cubic Ca3PF3 (No. 221)
functional: SevenNet-0 (machine-learned potential)
formation enthalpy: -2.63 eV per atom

BiSbS3, sheet
functional: PBE+D3(BJ)
remark: doubtful: it includes the strain energy of another functional's geometry
formation enthalpy: -0.31 eV per atom

trigonal GeBi3SbTe7 (No. 156)
functional: r²SCAN
remark: doubtful: it includes the strain energy of another functional's geometry
formation enthalpy: -0.19 eV per atom

Fe7Ni (Cmmm)
functional: PET-OMat-S (machine-learned potential)
formation enthalpy: 0.00 eV per atom

orthorhombic AuCoSi2 (No. 31)
functional: GGA-PBEsol
remark: doubtful: it includes the strain energy of another functional's geometry
formation enthalpy: -0.20 eV per atom

orthorhombic HfZrO4 (No. 59)
functional: GGA-PBE
remark: doubtful: it includes the strain energy of another functional's geometry
formation enthalpy: -3.49 eV per atom

orthorhombic GeZr2SiO8 (No. 44)
functional: r²SCAN
formation enthalpy: -2.88 eV per atom

WHfIr2O8 (Pmmm)
functional: GGA-PBEsol
remark: doubtful: it includes the strain energy of another functional's geometry
formation enthalpy: -1.73 eV per atom

tetragonal TiNi (No. 139)
functional: PW91
remark: doubtful: it includes the strain energy of another functional's geometry
formation enthalpy: -0.36 eV per atom
experiment: TiNi (Pm-3m): formation enthalpy -62.19 kJ/mol (solution calorimetry in liquid Al)

monoclinic PtHfSe4 (No. 10)
functional: LDA
remark: doubtful: it includes the strain energy of another functional's geometry
formation enthalpy: -0.77 eV per atom

cubic MoO2 (No. 227)
functional: SCAN
remark: doubtful: it includes the strain energy of another functional's geometry
formation enthalpy: -1.69 eV per atom
experiment: MoO2 (P21/c): formation enthalpy -589.5 kJ/mol, or -2.0366 eV/atom (298 K)

monoclinic AuNaH2O2 (No. 6)
functional: GGA-PBE
remark: doubtful: it includes the strain energy of another functional's geometry
formation enthalpy: -0.64 eV per atom